compound  space group  case  method  volume [Å³ per atom]  experiment
As2Cd2Mg  #137  -  r²SCAN+rVV10  24.7  -
AlMnSi  #107  -  r²SCAN+rVV10  11.8  -
CoPtO3  R-3  -  r²SCAN+U  10.8  -
CsScP2Se6  P312  -  r²SCAN  34.1  -
COY3  #12  -  r²SCAN  18.9  -
Sb2S3  R-3m  -  rev-vdW-DF2  24.4  Sb2S3 (Pnma): volume = 24.16 Å³/atom (diffraction)
CoBe5  F-43m  -  OFR2  8.1  -
CuTe2 (copper ditelluride)  #62  -  GGA-PBEsol  23.2  -
CdS2Sb2Se2  #166  -  r²SCAN+rVV10  24.5  -
Y3Ag3Sb4  I-43d  -  r²SCAN+rVV10  24.1  -
CoNiP4  C2/m  no spin  r²SCAN  13.4  -
Br6H8HfN2  #225  -  rev-vdW-DF2  17.5  -
MnCoNi2  P4/mmm  -  r²SCAN  11.4  -
CdSb4Sn2Zn  #82  -  r²SCAN+rVV10  32.7  -
KBaMgGaSe4  I-4  -  r²SCAN  29.1  -
pyrite-type GeN2  Pa-3  -  r²SCAN  8.5  -